First-principles data

- ScAlN₂ (space group P4/mmm): PET-MAD-S 1.6 (machine-learned potential) volume 10.0 Å³ per atom
- MgZn₃O₄ (space group Pm3̄m): LDA volume 9.2 Å³ per atom
- 4H-Ge (space group P6₃/mmc): PET-OMAD-S (machine-learned potential) volume 22.8 Å³ per atom; vs experiment: Ge (Fd-3m): volume 22.63 Å³/atom (diffraction)
- B2 AlPt (space group Pm-3m): revPBE volume 14.9 Å³ per atom
- AlBN₂ (space group R3m), -0.8% biaxial strain in the (0001) plane: optB88-vdW volume 8.2 Å³ per atom
- antifluorite Li₂Se (space group Fm3̄m): PET-OMAD-S (machine-learned potential) volume 17.5 Å³ per atom; vs experiment: volume 18.05 Å³/atom (diffraction)
- Rb₂O₆IBr (space group R3m): PET-OMAD-S (machine-learned potential) volume 18.1 Å³ per atom
- LiRhGa₂ (space group Fm3̄m): vdW-DF-cx volume 13.9 Å³ per atom; vs experiment: volume 13.55 Å³/atom (diffraction)
- β-LiAg (space group Pm3̄m): PBEsol volume 15.0 Å³ per atom; vs experiment: volume 15.90 Å³/atom (diffraction)
- NbMo₅Pt₂ (space group P4̄m2): r²SCAN volume 15.8 Å³ per atom
- Al₂GaP₂As (space group I4̄m2): PBEsol volume 21.1 Å³ per atom
- cubic BAs, at 12 GPa: GFN1-xTB (tight binding) volume 12.2 Å³ per atom; vs experiment: BAs (F-43m) at ambient pressure: volume 13.63 Å³/atom (diffraction)